Calculated properties

r2SCAN run on CuS2 [Pa-3], (001) surface, 11.4 Å film finished: vacuum work function = 5.30 eV
PBE run on Sn2GeSiO8 [Pmmm] finished: conduction-band effective mass = 0.21 mₑ
SevenNet-0 (machine-learned potential) run on L11 PtCu, neutral platinum vacancy defect, 32-atom host supercell, Cu-rich regime finished: E_f = 1.00 eV
PBE run on 2H-ScCuO2(11-20) [P63/mmc], d_slab = 8.1 Å finished: γ_surf = 0.99 J/m²
PBEsol run on Al4Te2SeS, sulfur-site arsenic in a sheet, substituted fraction x = 1/4 finished: total spin magnetic moment of the cell = 1 μB, maximum local spin moment = 0.163 μB
PBEsol run on MgGeN2 [P3m1], (11-20) surface, 8.0 Å film finished: γ_surf = 1.23 J/m²
WC run on GeSiN2O [Cm], oxygen-site chlorine (next to 2 Ge), substituted fraction x = 1/6 finished: computed widest DOS gap near the Fermi level EF = 2.635 eV, computed gap between the highest occupied and lowest unoccupied levels = 0.000 eV
BLYP run on Ir2Co3(001) [Immm], d_slab = 6.5 Å (remark: doubtful: it includes the strain energy of another functional's geometry) finished: γ_surf = 2.23 J/m²
PBEsol run on hexagonal zinc telluride [P63mc], tellurium-site iodine, substituted fraction x = 1/18 finished: computed widest DOS gap near the Fermi level EF = 1.237 eV, computed gap between the highest occupied and lowest unoccupied levels = 0.000 eV; vs expt.: ZnTe (P63mc): band gap 2.3 eV (nanostructure, micro-photoluminescence of single nanowires at room temperature)
PBE+D3(BJ) run on CrMn2O6 [Cmce] finished: maximum local spin moment = 2.808 μB
PBE run on SiGe(11-20) [P3m1], 5.9 Å slab, dangling bonds saturated with H finished: slab thickness between the outermost non-H nuclei = 4.011 angstrom, shortest distance between non-H atoms = 2.357 angstrom
PBEsol run on BeTe [F-43m], (110) surface, 5.9 Å film finished: E_vac − E_CBM = 4.40 eV
PBEsol run on thorium diantimonide (ThSb2) [P4/nmm] finished: heat of formation = -0.80 eV atom⁻¹
PBE run on Ti6CN5 [P2/m] finished: DOS within ~0.4 eV of EF = 0.392 states/eV per atom
r2SCAN run on Y2ScInF12 [I-42m] (remark: doubtful: the cell and its end members may not have kept one structure) finished: enthalpy of mixing ΔH_mix from the C2 end members YScF6 and YInF6 = -1.803 meV atom⁻¹
r2SCAN run on HfSnGe2O8 [I-4], Al substituting for Ge (site 1 of 2), 1 in 8 finished: total spin magnetic moment of the cell = 1 μB, maximum local spin moment = 0.105 μB
EAM (force field) run on Ti3Mo4 [C2/m] finished: Voigt–Reuss–Hill shear modulus = 79.40 GPa, modulus of elasticity (Hill average) = 206.2 GPa
HSE06+D3(BJ) run on Be2BiI [P3m1], (11-20) surface, 8.2 Å film (remark: doubtful: the cells may differ in a second way, such as a distortion that only some of them made, so their differences needn't come from the stated change) finished: computed bandgap energy = 0.94 eV
PBE run on baddeleyite-type NbNO [P21/c], (001) surface, 7.7 Å film finished: γ_surf = 1.24 J/m²
rev-vdW-DF2 run on Zr3S2Se4 [R3], sulfur-site antimony (site 2 of 2), substituted fraction x = 1/8 (remark: doubtful: it includes the strain energy of another functional's geometry) finished: substitution energy = 2.95 eV
PBEsol run on Si7C, sheet finished: mean 2D Young's modulus = 84.14 N/m
PBE run on NbCrN [P4/nmm], Ti substituting for Cr, 1 in 8 finished: DOS within ~0.4 eV of EF = 0.423 states/eV per atom
LDA run on spinel cadmium chromium sulfide [Fd-3m] finished: maximum local spin moment = 3.159 μB; vs expt.: ordered moment 3 μB (normal cubic spinel, single crystal, for Cr, 2 K, SQUID magnetometry)
PBEsol+U run on MnSb2F12, Sn substituting for Sb in a sheet, 25% Sn (remark: doubtful) finished: E_vac − E_CBM = 9.03 eV